Calculated properties

ordered Hg<sub>0.75</sub>Zn<sub>0.25</sub>Se<sub>0.25</sub>S<sub>0.25</sub>Te<sub>0.5</sub> [#8]; DFT (PBEsol); E<sub>form</sub> -0.24 eV/atom
CdPbSSe [#160]; PET-OMAD-S (machine-learned potential); E<sub>form</sub> -0.52 eV/atom
ordered Sn<sub>0.25</sub>Si<sub>0.25</sub>Ge<sub>0.5</sub>O<sub>2</sub> [#2]; DFT (PBE); E<sub>form</sub> -1.66 eV/atom
Co2AsSb [Cm]; r2SCAN meta-GGA (remark: doubtful: it includes the strain energy of another functional's geometry); E<sub>form</sub> -0.08 eV/atom
beta-Sn<sub>3</sub>N<sub>4</sub>; DFT-LDA (remark: doubtful: it includes the strain energy of another functional's geometry); E<sub>form</sub> -0.03 eV/atom
IrLaGe<sub>3</sub> [#107]; PET-OMat-S (machine-learned potential); E<sub>form</sub> -0.72 eV/atom
Li<sub>3</sub>PS<sub>4</sub> [#121]; SevenNet-0+D3(BJ) (machine-learned potential); E<sub>form</sub> -1.03 eV/atom
AlMoB MAB phase; DFT (PBEsol); E<sub>form</sub> -0.49 eV/atom; vs experiment: formation enthalpy = -132 kJ/mol, or -0.456 eV/atom (layered orthorhombic AlMoB, ceramic, 298 K, thermal analysis and calorimetry with literature data for MoB and Al)
ZnGeO3 [C2/c]; MACE-MPA-0 (machine-learned potential); E<sub>form</sub> -1.71 eV/atom
ReTaS<sub>4</sub> [#6]; PET-OMat-S+D3(BJ) (machine-learned potential); E<sub>form</sub> -0.98 eV/atom
Mo3CP2 [R32]; r2SCAN meta-GGA (remark: doubtful: it includes the strain energy of another functional's geometry); E<sub>form</sub> -0.35 eV/atom
Ga<sub>2</sub>CrNb<sub>5</sub> [#115]; PET-OMat-S (machine-learned potential); E<sub>form</sub> -0.10 eV/atom
W2MoPtTe8 [Pm]; r²SCAN+D3(BJ); E<sub>form</sub> -0.14 eV/atom
ordered Sc<sub>0.6</sub>In<sub>0.4</sub>N [#71]; DFT (PBE) (remark: doubtful: it includes the strain energy of another functional's geometry); E<sub>form</sub> -0.95 eV/atom
rhombohedral Al<sub>4</sub>C<sub>3</sub>; PET-OMat-S (machine-learned potential); E<sub>form</sub> -0.15 eV/atom; vs experiment: formation enthalpy = -209 kJ/mol (298 K)
Mn<sub>4</sub>ZnCaSe<sub>8</sub> [#216]; PW91 (remark: not the ground state; doubtful: it includes the strain energy of another functional's geometry); E<sub>form</sub> -0.59 eV/atom
ordered InGa<sub>0.5</sub>Al<sub>0.5</sub>S<sub>3</sub> [#146]; DFT (PBE); E<sub>form</sub> -0.63 eV/atom
RuHfSr<sub>2</sub>O<sub>6</sub> [#87]; TPSS (remark: doubtful: it includes the strain energy of another functional's geometry); E<sub>form</sub> -2.64 eV/atom
CaAgAs [P-62m]; PET-MAD-S 1.6 (machine-learned potential); E<sub>form</sub> -0.90 eV/atom
ordered Hf<sub>0.5</sub>Ti<sub>0.5</sub>Si<sub>2</sub> [#22]; PW91 (remark: doubtful: it includes the strain energy of another functional's geometry); E<sub>form</sub> -0.47 eV/atom
In5AlAs2P4 [Pmm2]; WC (remark: doubtful: it includes the strain energy of another functional's geometry); E<sub>form</sub> -0.26 eV/atom
ordered CsSn<sub>0.5</sub>Ge<sub>0.5</sub>Br<sub>2</sub>Cl [#47]; DFT (PBEsol); E<sub>form</sub> -1.33 eV/atom
rock-salt ZnO [Fm-3m]; SevenNet-l3i5 (machine-learned potential); E<sub>form</sub> -1.30 eV/atom; vs experiment: ZnO (hexagonal, P63mc): formation enthalpy = -1.816 eV/atom (298 K)
K2AuAs [Cmcm]; r2SCAN meta-GGA (remark: doubtful: it includes the strain energy of another functional's geometry); E<sub>form</sub> -0.63 eV/atom
ordered Ga<sub>0.5</sub>In<sub>1.5</sub>O<sub>3</sub> [#146]; DFT-LDA (remark: doubtful: it includes the strain energy of another functional's geometry); E<sub>form</sub> -1.94 eV/atom
PbSn<sub>3</sub>O<sub>4</sub> [#107]; PBE+D3(BJ); E<sub>form</sub> -1.32 eV/atom
Y<sub>4</sub>ClF<sub>3</sub>, isolated sheet; SevenNet-0 (machine-learned potential); E<sub>form</sub> -2.27 eV/atom
SrMnO3 [P63/mmc]; r2SCAN meta-GGA (remark: not the ground state; doubtful: it includes the strain energy of another functional's geometry); E<sub>form</sub> -2.56 eV/atom
NbSiC<sub>2</sub> [#186]; MACE-MPA-0 (machine-learned potential); E<sub>form</sub> 0.07 eV/atom
SnSi2 [Imma]; PET-OMAD-S (machine-learned potential); E<sub>form</sub> 0.10 eV/atom
TaNb3N4 [C2]; PET-OMAD-S (machine-learned potential); E<sub>form</sub> -1.29 eV/atom
HfZr3CN3 [Amm2]; DFT (PBE); E<sub>form</sub> -1.58 eV/atom